Simulation summary

| Crystal | Symmetry | Case | measured | Method | Volume [Å^3/atom] |
|---|---|---|---|---|---|
| Al2B4AsP3Sb2 | Cm, no. 8 | - | - | HSE06 hybrid DFT | 17.0 |
| Na-Pd compound NaPd2 | Fd-3m, no. 227 | - | - | r2SCAN meta-GGA | 17.7 |
| scandium magnesium sulfide (Sc2MgS4) | R3m, no. 160 | - | Sc2MgS4 (Fd-3m): volume 21.43 Å³/atom (diffraction) | SevenNet-l3i5 (machine-learned potential) | 22.8 |
| Ba3InO | Pm-3m | - | - | TM | 32.5 |
| ordered Cs0.5K0.5BeBr3 | Cm, no. 8 | - | - | PBEsol+D3(BJ) | 28.0 |
| sodium lithium silver carbide (Na2LiAg3C6) | R32, no. 155 | - | - | BLYP | 21.6 |
| La4IrZn3 | P4/mmm | - | - | GGA-PBEsol | 24.3 |
| Sr2CdAsSb | Cmc2_1, no. 36 | - | - | GGA-PBEsol | 30.3 |
| CsLiZnF6 | P312 | - | - | HSE06 hybrid DFT | 17.0 |
| ordered YPd2Al0.5Ga1.5 | Amm2, no. 38 | - | - | vdW-DF3-opt2 | 18.2 |
| Ti3CuN2 | P63/mmc | - | - | HISS | 11.3 |
| barium platinum arsenide (BaPt2As) | I-42d, no. 122 | at 1.5 GPa | - | LAK | 28.2 |
| KIn2ClBr2 | I4/mmm | - | - | PET-MAD-S 1.6 (machine-learned potential) | 34.8 |
| Ru-Rh-Pt compound RuRh2Pt | I-4m2, no. 119 | uniaxially strained by +1.5% along [001] | - | r2SCAN meta-GGA | 14.1 |
| barium yttrium copper selenide (BaYCuSe3) | Cmcm, no. 63 | - | - | r²SCAN+D3(BJ) | 25.4 |
| magnesium phosphide (MgP2) | Pna2_1, no. 33 | - | - | GGA-PBEsol | 22.9 |
| Al4NP3 | Amm2, no. 38 | (001) plane strained biaxially by -0.75% | - | GGA-PBEsol | 17.4 |
| chalcopyrite ZnGeAs2 | I-42d | +3.6% biaxial strain in the (001) plane | unstrained ZnGeAs2 (I-42d): volume 22.40 Å³/atom (diffraction) | PET-OMAD-S (machine-learned potential) | 23.2 |
| Lu-Ru compound LuRu | Pm-3m, no. 221 | - | volume 18.45 Å³/atom (diffraction) | PET-OMAD-S (machine-learned potential) | 17.8 |
| Al2Tl2OSe3 | P3m1 | - | - | HSE06 hybrid DFT | 20.6 |
| Mg-Pt-Pd compound MgPtPd2 | P4/mmm, no. 123 | (001) plane strained biaxially by -1% | - | vdW-DF-cx | 15.0 |
| TaN | P-62m | - | volume 11.34 Å³/atom (diffraction) | DFT-LDA | 11.1 |
| ordered Hf0.5Ti0.5Nb4 | Cmmm, no. 65 | (010) plane strained biaxially by +4.5% | - | rev-vdW-DF2 | 18.6 |
| Ca-Sn compound CaSn2 | P-3m1, no. 164 | uniaxially strained by +4.5% along [11-20] | - | LAK | 32.4 |
| vanadium boride (VB4) | C2/m, no. 12 | - | - | HSE06 hybrid DFT | 7.7 |
| K2NiF4-type Ca2SiO4 | I4/mmm | +1% biaxial strain in the (100) plane | unstrained Ca2SiO4 (P21/c): volume 12.32 Å³/atom (diffraction) | PBE0 | 10.7 |
| Rb4Br2IClF4 | Amm2 | - | - | GGA-PBEsol | 26.7 |
| Ca-Co-Au compound Ca2Co3Au | R-3m, no. 166 | (10-10) plane strained biaxially by +2% | - | HSE06 hybrid DFT | 19.0 |
| sodium yttrium silver selenide (NaY2AgSe4) | P2/m, no. 10 | at 4 GPa | - | PET-OMAD-S+D3(BJ) (machine-learned potential) | 21.4 |
| BN | F-43m | +2% uniaxial strain along [001] | unstrained BN (F-43m): volume 5.91 Å³/atom (diffraction) | r2SCAN meta-GGA | 6.0 |
| Cs2HgGeCl6 | Fm-3m, no. 225 | - | - | HSE06 hybrid DFT | 30.2 |
| Nb2Zn | P4/nmm | - | - | HSE06 hybrid DFT | 17.1 |